Simulation summary

Compound & Space group & System & experiment & Method & Result \\
\hline
trigonal Sr2TeI2 & No. 164 & -1% biaxial strain parallel to (0001) & - & B1WC & calculated direct gap Eg,dir 4.087 eV \\
rhombohedral Sr3Zn3BiAs2H3 & No. 146 & 7.5 GPa & - & DD-r2SCANH & calculated direct gap Eg,dir 2.209 eV \\
orthorhombic Zn6SeTe5 & No. 25 & - & - & DFT-HSE06 & calculated direct gap Eg,dir 1.957 eV; harmonic average of the effective mass of holes over crystal directions 0.272 m0 \\
rhombohedral ordered Ga0.75Al0.25P0.5As0.5 & No. 160 & - & - & rev-vdW-DF2 & calculated direct gap Eg,dir 1.052 eV \\
MoWSe2Te2 & P3m1 & - & - & DFT-HSE06 & calculated direct gap Eg,dir 1.502 eV \\
corundum-type gallium(III) oxide & - & - & smallest direct gap 5.3 eV (α (corundum)) & DFT-HSE06 & calculated direct gap Eg,dir 4.805 eV \\
Na3HCl2 & P-3m1 & - & - & DFT-HSE06 & calculated direct gap Eg,dir 5.512 eV \\
Rb2Ag2SeTe & P-6m2 & - & - & HISS & calculated direct gap Eg,dir 1.048 eV \\
orthorhombic LaSeCl & No. 62 & - & - & SCAN & calculated direct gap Eg,dir 1.735 eV \\
trigonal CdZn2Te3 & No. 156 & 1.5 GPa & - & GW (G0W0 from HSE06) & calculated direct gap Eg,dir 2.259 eV \\
macedonite (PTO) & - & under uniaxial strain of -1.2% in the [100] direction & - & DSH & calculated direct gap Eg,dir 4.214 eV \\
rhombohedral Ba3Lu4O9 & No. 146 & +1.2% biaxial strain parallel to (10-10) & unstrained Ba3Lu4O9 (R3): band gap 5.64 eV (powder, diffuse reflectance) & DFT-r2SCAN & calculated direct gap Eg,dir 3.914 eV \\
rhombohedral ordered Cd0.25Zn0.75S0.75Se0.25 & No. 160 & - & - & WC & calculated direct gap Eg,dir 1.164 eV \\
GeSbSe3 & R-3 & - & - & HSE06+D3(BJ) & calculated direct gap Eg,dir 0.390 eV \\
Mg2Zn5STe6 & R3m & on the lattice of Cd2Zn5STe6 & - & DFT-HSE06 & calculated direct gap Eg,dir 1.676 eV \\
rhombohedral IGZO (InGaZnO4) & No. 160 & under biaxial strain of +1% in the (10-10) plane, other dimensions fixed & unstrained InGaZnO4 (R-3m): band gap 3.5 eV (single crystal) & DFT-HSE06 & calculated direct gap Eg,dir 2.835 eV \\
monoclinic ordered Y2S2Te0.5Se0.5 & No. 12 & - & - & HISS+SOC & calculated direct gap Eg,dir 3.130 eV \\
Cs2SeSO5 & P1 & - & - & GW (G0W0 from HSE06) & calculated direct gap Eg,dir 7.132 eV \\
cubic ordered In0.25Ga0.75N & No. 215 & under uniaxial strain of +1% in the [110] direction & In0.25Ga0.75N (alloy, P63mc): band gap 2.55 eV (film, 105 nm, 295 K, optical transmission) & CAM-B3LYP & calculated direct gap Eg,dir 4.981 eV \\
MgCd2Hg2Te5 & R3m & - & - & DFT-HSE06 & calculated direct gap Eg,dir 0.852 eV \\
rhombohedral Pb7S5Se2 & No. 166 & - & - & B3LYP+SOC & calculated direct gap Eg,dir 0.877 eV \\
hexagonal ordered Si0.5Sn0.5 & No. 187 & +0.8% biaxial strain parallel to (0001) & - & rSCAN & calculated direct gap Eg,dir 0.284 eV \\
HfSnO4 & Cmmm & - & - & r2SCAN+rVV10 & calculated direct gap Eg,dir 3.032 eV \\
rhombohedral strontium nitride bromide (Sr2NBr) & No. 160 & lattice parameters set to Ca2NBr values & - & GW (G0W0 from r2SCAN) & calculated direct gap Eg,dir 2.971 eV \\
orthorhombic ordered Cd0.5Zn0.5Se0.5Te0.5 & No. 24 & 2 GPa & - & DFT-PBEsol & calculated direct gap Eg,dir 0.715 eV \\
tetragonal ScZnAsO & No. 129 & - & - & vdW-DF-C09 & calculated direct gap Eg,dir 0.925 eV \\
monoclinic Sr2Sc2O5 & No. 12 & 5 GPa & - & B1WC & calculated direct gap Eg,dir 4.897 eV \\
RbBa2AgBr6 & R3 & - & - & DD-RSH-CAM & calculated direct gap Eg,dir 6.491 eV \\
rhombohedral ordered GaSe0.5S0.5 & No. 160 & - & - & r2SCAN+rVV10 & calculated direct gap Eg,dir 1.742 eV \\
orthorhombic ordered Ga0.75Al0.25P & No. 38 & - & - & DFT-HSE06 & calculated direct gap Eg,dir 2.298 eV \\
cubic RbLiO & No. 216 & - & - & DD-PBE0 & calculated direct gap Eg,dir 4.568 eV; median optical excitation energy 9.216 eV \\
hexagonal ordered Ba0.5Ca0.5S & No. 194 & - & - & r2SCAN+D3(BJ)-ATM & calculated direct gap Eg,dir 3.026 eV \\